crystal, symmetry, system, method, remark, theoretical VBM–CBM gap [eV], experiment
NaZnSb (sodium zinc antimonide), -, "(100)-oriented slab, about 9 Å thick", PBEsol, doubtful: the gap is so narrow that the bands may be crossed or inverted, 0.14, -
monoclinic ordered W0.5Mo0.5O3, No. 6, "isolated sheet, 1 layer", PBE, -, 1.02, -
monoclinic PtIrGeSi, No. 11, -, revPBE, -, 0.00, -
monoclinic Al3GaIn2P6, No. 8, -, PBE, -, 1.47, -
trigonal GaAl5In6S6Se6, No. 157, -, PBE0@PBE, -, 2.57, -
rhombohedral ZrHfZn2O6, No. 146, -, PBE, -, 3.74, -
anti-Ruddlesden–Popper Ca4As2O, I4/mmm, "(100) surface, 4.5 Å film", HSE06, -, 1.46, -
GaS, Pnnm, -, GW (G₀W₀@PBE), -, 2.94, GaS (P63/mmc): band gap 2.5 eV
trigonal ordered Mg0.5Zn0.5Te(11-20), No. 156, 4.4 Å film, GLLB-SC, -, 4.88, -
TaWSi4, -, "(010) film, about 8 Å thick ({001} on the underlying tetragonal axes), with As for the outermost Si", LDA (VWN), -, 0.00, -
rhombohedral InGaZnO4 (IGZO), No. 160, -, HSE06+D3(BJ)-ATM, -, 2.79, "InGaZnO4 (R-3m): band gap 3.27 eV (powder, optical gap)"
ZrTiO4, I41/a, -, PBE, -, 3.18, "ZrTiO4 (alloy, Pbcn): band gap 3.65 eV (diffuse reflectance at room temperature)"